{"compound": "ordered Ta₀.₈Nb₀.₂C", "space_group": "C2/m, #12", "method": "r2SCAN", "DOS within ~0.2 eV of EF [states/eV per atom]": 0.316}
{"compound": "PTe₂TiZr", "space_group": "R3m, #160", "system": "2D sheet, 2-layer slab", "method": "PBE+D2", "DOS within ~0.2 eV of EF [states/eV per atom]": 0.470}
{"compound": "ordered W₀.₅Mo₀.₅(010)", "space_group": "Imma, #74", "system": "4.4 Å thin film", "method": "PBE", "remark": "doubtful", "DOS within ~0.2 eV of EF [states/eV per atom]": 0.977}
{"compound": "MnP-type CrP(001)", "space_group": "Pnma, #62", "system": "11.8 Å thin film", "method": "PBEsol", "remark": "doubtful", "DOS within ~0.2 eV of EF [states/eV per atom]": 1.010}
{"compound": "B₂Co₂FeNi(110)", "space_group": "Fmm2, #42", "system": "3.6 Å thin film", "method": "PBEsol", "DOS within ~0.2 eV of EF [states/eV per atom]": 0.973, "spin polarization ratio near the Fermi energy [%]": -59.59, "largest on-site spin moment [Bohr magnetons]": 2.514}
{"compound": "2H-S₂Ta", "system": "2D sheet, 4-layer slab", "method": "PBEsol", "DOS within ~0.2 eV of EF [states/eV per atom]": 0.733}
{"compound": "PdSe₂(111)", "space_group": "Pa-3, #205", "system": "7.3 Å thin film", "method": "r2SCAN", "DOS within ~0.2 eV of EF [states/eV per atom]": 0.653}
{"compound": "TaNbN", "space_group": "P4/nmm", "system": "(100) surface, 4.7 Å film", "method": "PBEsol", "DOS within ~0.2 eV of EF [states/eV per atom]": 0.796}
{"compound": "GeMoSi(110)", "space_group": "I4mm, #107", "system": "6.9 Å thin film", "method": "PBE", "DOS within ~0.2 eV of EF [states/eV per atom]": 0.705}
{"compound": "HfS₄V", "space_group": "C2/m, #12", "system": "2D sheet, 1 layer thick", "method": "PBE+D3(BJ)", "DOS within ~0.2 eV of EF [states/eV per atom]": 0.459, "spin polarization ratio near the Fermi energy [%]": 89.70, "largest on-site spin moment [Bohr magnetons]": 0.961}
{"compound": "BFe(001)", "space_group": "Cmcm, #63", "system": "5.9 Å thin film", "method": "r2SCAN", "DOS within ~0.2 eV of EF [states/eV per atom]": 0.480, "spin polarization ratio near the Fermi energy [%]": -49.89, "largest on-site spin moment [Bohr magnetons]": 2.059}
{"compound": "rock-salt LaSb(001)", "system": "16.4 Å thin film", "method": "PBE", "remark": "doubtful", "DOS within ~0.2 eV of EF [states/eV per atom]": 0.105}
{"compound": "N₂NbZr(11-20)", "space_group": "P-6m2, #187", "system": "7.6 Å thin film", "method": "PBEsol", "DOS within ~0.2 eV of EF [states/eV per atom]": 0.658}
{"compound": "CMo", "system": "(11-20)-oriented film, thickness ≈ 7 Å", "method": "PBE", "DOS within ~0.2 eV of EF [states/eV per atom]": 0.469}
{"compound": "fluorite-type PtSn₂(111)", "system": "3.7 Å thin film", "method": "WC", "DOS within ~0.2 eV of EF [states/eV per atom]": 0.772}
{"compound": "C40 Si₂Ta(0001)", "space_group": "P6₄22, #181", "system": "8.7 Å thin film", "method": "PBEsol", "DOS within ~0.2 eV of EF [states/eV per atom]": 0.761}
{"compound": "Au₃Pd₂(100)", "space_group": "C2/m, #12", "system": "4.0 Å thin film", "method": "PBEsol", "remark": "doubtful", "DOS within ~0.2 eV of EF [states/eV per atom]": 0.651}
{"compound": "body-centered tetragonal In", "method": "LDA", "DOS within ~0.2 eV of EF [states/eV per atom]": 0.435, "mean Fermi velocity ⟨vF⟩ [10⁵ m/s]": 15.11}
{"compound": "Ag₃Ti(111)", "space_group": "Pm-3m, #221", "system": "9.4 Å thin film", "method": "LDA (VWN)", "DOS within ~0.2 eV of EF [states/eV per atom]": 1.295, "spin polarization ratio near the Fermi energy [%]": 51.73, "largest on-site spin moment [Bohr magnetons]": 1.282}
{"compound": "1T-CrTe₂", "space_group": "P-3m1, #164", "system": "2D sheet, 4-layer slab", "method": "rev-vdW-DF2", "DOS within ~0.2 eV of EF [states/eV per atom]": 0.551, "spin polarization ratio near the Fermi energy [%]": 51.36, "largest on-site spin moment [Bohr magnetons]": 2.698}
{"compound": "Hf3Zr2N5", "space_group": "Immm", "system": "(010) surface, 9.0 Å film", "method": "PBEsol", "DOS within ~0.2 eV of EF [states/eV per atom]": 0.462}
{"compound": "NiPt", "space_group": "R-3m, #166", "method": "LDA", "DOS within ~0.2 eV of EF [states/eV per atom]": 1.627, "mean Fermi velocity ⟨vF⟩ [10⁵ m/s]": 3.156, "spin polarization ratio near the Fermi energy [%]": -51.41, "largest on-site spin moment [Bohr magnetons]": 0.658, "lab value": "Ni0.5Pt0.5 (alloy, Fm-3m): ordered moment = 0.28 μB (for Ni, magnetic diffuse neutron scattering)"}
{"compound": "CHf₃N₂(001)", "space_group": "Immm, #71", "system": "19.3 Å thin film", "method": "r2SCAN", "DOS within ~0.2 eV of EF [states/eV per atom]": 0.309}
{"compound": "CoFe", "space_group": "Cmmm", "method": "PBE", "DOS within ~0.2 eV of EF [states/eV per atom]": 0.856, "mean Fermi velocity ⟨vF⟩ [10⁵ m/s]": 3.619, "spin polarization ratio near the Fermi energy [%]": -65.42, "largest on-site spin moment [Bohr magnetons]": 2.589, "lab value": "CoFe (CuZn type, Pm-3m): ordered moment = 3 μB (for Fe, ordered state)"}
{"compound": "AlCuTi₂(110)", "space_group": "Pmmm, #47", "system": "6.9 Å thin film", "method": "r2SCAN", "DOS within ~0.2 eV of EF [states/eV per atom]": 1.034}
{"compound": "CoNi2Si6", "space_group": "P-3m1", "system": "(11-20) surface, 7.6 Å film", "method": "PBE", "DOS within ~0.2 eV of EF [states/eV per atom]": 0.275}
{"compound": "IrAl3", "space_group": "R-3m", "system": "(11-20) surface, 7.2 Å film", "method": "r2SCAN", "DOS within ~0.2 eV of EF [states/eV per atom]": 0.480}
{"compound": "β-ZrSi", "space_group": "Cmcm", "system": "(010) surface, 14.9 Å film", "method": "PBEsol", "DOS within ~0.2 eV of EF [states/eV per atom]": 0.683}
{"compound": "NbSe₂", "space_group": "P6₃/mmc, #194", "system": "2D sheet, 2-layer slab", "method": "LDA", "DOS within ~0.2 eV of EF [states/eV per atom]": 0.898}
{"compound": "Ag₂Ba₂CS(11-20)", "space_group": "P-6m2, #187", "system": "8.5 Å thin film", "method": "LDA", "DOS within ~0.2 eV of EF [states/eV per atom]": 0.597}
{"compound": "IrNiGeSi", "space_group": "Pmm2", "method": "r²SCAN+rVV10", "DOS within ~0.2 eV of EF [states/eV per atom]": 0.281, "mean Fermi velocity ⟨vF⟩ [10⁵ m/s]": 5.697}
{"compound": "O'3-NaNiO₂(100)", "system": "7.5 Å thin film", "method": "PBEsol", "DOS within ~0.2 eV of EF [states/eV per atom]": 0.371}